Computed values

Task: estimate the DFT-PBEsol result for a (10-10)-oriented NiAs-type CrTe surface (7.1 Å thick layer).
Answer: net magnetic moment 1.99 μB per atom

Experiment gives CrSBr (Pmmn) a saturation moment per atom of 0.9167 μB (orthorhombic layered van der Waals, single crystal, in a saturating field, magnetization).
Task: estimate the rVV10 result for CrSBr (space group Pmmn).
Answer: net magnetic moment 1.00 μB per atom

Task: estimate the WC result for a (110)-oriented D03 Fe3Al surface (8.1 Å thick layer).
Answer: net magnetic moment 1.66 μB per atom

Task: estimate the DFT (LDA) result for a (100)-oriented TiBrCl surface (space group No. 129) (8.8 Å thick layer).
Answer: net magnetic moment 0.67 μB per atom

Task: estimate the DFT-PBE result for a (010) slab of CoB (approximately 11 Å thick, with Al on the outermost B sites).
Answer: net magnetic moment 0.09 μB per atom

Task: estimate the DFT (LDA) result for the (100) surface of Fe2Ni3 (space group C2/m) (3.5 Å film).
Answer: net magnetic moment 1.49 μB per atom

Q: What does DFT-PBE give for a (110)-oriented LiCoO2 surface (space group No. 123) (8.3 Å thick layer)?
A: The net magnetic moment is 0.59 μB per atom.

Q: What does DFT-PBE give for a (0001)-oriented Fe3Co2 surface (space group No. 166) (8.2 Å thick layer)?
A: The net magnetic moment is 2.29 μB per atom.